[PBEsol] Zn3ScS4 (Cmmm), constrained to the Mg3ScS4 lattice: room-temperature resistivity = 44 uOhm cm
[TPSS] NbCoMo4 (Cmm2), constrained to the NbWMo4 lattice: total magnetic moment per atom = 0.2 μ_B/atom
[PBEsol] LuScIn2N4 (R-3m): elastic tensor component C13 = 99.49 GPa, elastic tensor component C33 = 341.4 GPa, elastic tensor component C44 = 81.02 GPa, VRH Poisson's ratio = 0.269, aggregate compressional wave velocity V_P = 6.204 km s⁻¹, aggregate shear-wave velocity V_S = 3.489 km s⁻¹
[SevenNet-l3i5 (machine-learned potential)] Sc2OSeF2 (R-3m): lowest ω_opt(Γ) (< 0 if imaginary) = 58.35 cm^-1
[PBEsol] InAl2NP2 (Imm2): bulk modulus B_0 = 100 GPa
[LDA] W (Pm-3n), +0.5% uniaxial strain along [110]: average DOS within approximately ±0.2 eV of the Fermi level = 0.318 states/eV per atom
[r2SCAN] Sc2InAlN4 (Pm), +1% (010) biaxial strain: strain energy per atom = 1.727 meV per atom, average in-plane stress (tensile positive) = 2.248 GPa
[MACE-MPA-0 (machine-learned potential)] LaFeIrSi2 (I-4m2): volume per atom = 17 Å³ per atom
[SevenNet-0 (machine-learned potential)] Mg3HgO4 (Cmmm): volume per atom = 11 Å³ per atom
[MACE-MPA-0 (machine-learned potential)] CrAu2Pd (P4/mmm): polycrystalline shear modulus in the Voigt-Reuss-Hill approximation = 47.23 GPa, VRH Young's modulus = 127.4 GPa, elastic tensor component C11 = 187.6 GPa, elastic tensor component C12 = 108.1 GPa, elastic tensor component C13 = 123.8 GPa, elastic tensor component C33 = 176.5 GPa
[HSE12s] TaRuGe (P-6m2) (remark: without LO-TO splitting): maximum zone-center phonon frequency (no LO-TO splitting) = 279 cm^-1
[r2SCAN] YRhC2 (C2): volume per atom = 13 Å³ per atom
[PBEsol] Ti4Co7Ni (P2/m): volume per atom = 12 Å³ per atom
[WC] NiAl4 (R-3m): average DOS within approximately ±0.2 eV of the Fermi level = 0.373 states/eV per atom
[r2SCAN] cuprite (Cu2O), under uniaxial strain of +3% in the [110] direction: volume per atom = 13 Å³ per atom; vs observed: unstrained Cu2O (Pn-3m): volume 12.97 Å³/atom (diffraction)
[r2SCAN] Ti2ZnGe3 (Amm2), -1% (100) biaxial strain: average DOS within approximately ±0.2 eV of the Fermi level = 0.471 states/eV per atom, strain energy per atom = 2.023 meV per atom, average in-plane stress (tensile positive) = -2.125 GPa
[PBEsol] K2RbBiF6 (R3): average electron effective mass = 1.30 m_e
[PET-OMAD-S (machine-learned potential)] ZnLi3 (Pm-3m), constrained to the ZnAg3 lattice: lowest ω_opt(Γ) (< 0 if imaginary) = 192.2 cm^-1
[PBEsol] NiAgIn4 (P4/mmm) (remark: without LO-TO splitting): maximum zone-center phonon frequency (no LO-TO splitting) = 190 cm^-1
[PBEsol] Rb2NaInI4 (P2/m): volume per atom = 42 Å³ per atom
[LDA] HfZrTiN3 (P3m1) (remark: doubtful: it includes the strain energy of another functional's geometry): ΔH_f = -2.1 eV atom⁻¹
[PET-OMat-S (machine-learned potential)] alpha-cristobalite GeO2 (P41212): isotropic average of the lattice thermal conductivity tensor at 300 K = 6.223 W m-1 K-1, κ_L (⊥ c, 300 K) = 5.439 W m-1 K-1, lattice thermal conductivity κ_L along c at 300 K = 7.790 W m-1 K-1, orientation-averaged phonon thermal conductivity at 300 K for isotopically pure material = 6.277 W m-1 K-1; vs observed: GeO2 (P42/mnm): thermal conductivity 52.9 W/(m K) (film, 1100 nm, along c, 300 K, time-domain thermoreflectance)
[HSE06] Na2AcYS4 (P2/m), under an applied pressure of 6 GPa: maximum distance from Y to its first-shell neighbors = 2.748 angstrom, relative volume variation = -10.93 %
[GFN1-xTB (tight binding)] Si2CGe (P-4m2), under an applied pressure of 10 GPa: volume per atom = 15 Å³ per atom